DFT results

L12 GaPt3 was studied in DFT (PBEsol), where its density of states within about 0.2 eV of the Fermi energy equals 0.629 states/eV per atom and its average band velocity magnitude at E_F equals 3.569 10⁵ m/s. TiMoTe4 (P-3m1) was studied in rev-vdW-DF2, where its a-axis lattice constant equals 3.622 Å, its unit-cell parameter c equals 27.59 Å, its theoretical density equals 6.932 g cm⁻³, its avg. NN distance r_NN equals 2.756 Å, its shortest Mo–neighbor distance in the first coordination shell equals 2.747 Å and its longest Mo–neighbour distance in the first coordination sphere equals 2.748 Å. Within SevenNet-0 (machine-learned potential), Pb2Cs2BrCl5 (I4/mmm, no. 139) is found to have an enthalpy of formation of -1.57 eV per atom. Within MACE-MPA-0 (machine-learned potential), Sc2Ba3O6 (I4/mmm, no. 139) is found to have a polycrystalline shear modulus in the Voigt-Reuss-Hill approximation of 42.83 GPa, an E_VRH of 111.6 GPa, a C11 of 138.0 GPa, a C12 of 89.55 GPa, a C13 of 58.82 GPa and a C33 of 158.2 GPa. A sheet of IrO2 was studied in r2SCAN+SOC, where its density of states within about 0.2 eV of the Fermi energy equals 0.922 states/eV per atom. Within MACE-MPA-0 (machine-learned potential), NiSi2 (Fm-3m) (+2.4% uniaxial strain along [001]) is found to have a cell volume per atom of 13.5 Å3/atom. Measurements on unstrained NiSi2 (Fm-3m) find a volume of 13.17 Å³/atom (diffraction). Within DFT (PBEsol), Fe2CaBaO6 (P4/mmm, no. 123) (FM state) is found to have an enthalpy of formation of -2.03 eV per atom. V2Zr3HfN6 (P-3m1, no. 164) was studied in MACE-MPA-0 (machine-learned potential), where its C44 equals 80.28 GPa, its Poisson's ratio from the Hill-averaged bulk and shear moduli equals 0.293, its longitudinal sound velocity v_l (polycrystalline) equals 6.881 km s⁻¹, its aggregate shear-wave velocity V_S equals 3.721 km s⁻¹ and its Debye temperature derived from elastic moduli equals 551.4 K. PbScY (I4/mmm, no. 139) was studied in PET-OMat-S (machine-learned potential), where its minimum optical phonon frequency ω_min at the Γ point (imaginary modes negative) equals 58.86 cm⁻¹. TaNbO5 (Pm) was studied in GW (G₀W₀@PBE), where its calculated direct band gap equals 3.699 eV. Within DFT (PBE), PbEuTe2 (R-3m, no. 166) (uniaxial strain ε = +1.6% along [0001]) is found to have a cell volume per atom of 35.8 Å3/atom. ZrPCl (P-4m2, no. 115) (at p = 0.5 GPa) was studied in hybrid DFT (HSE06), where its calculated direct band gap equals 1.598 eV.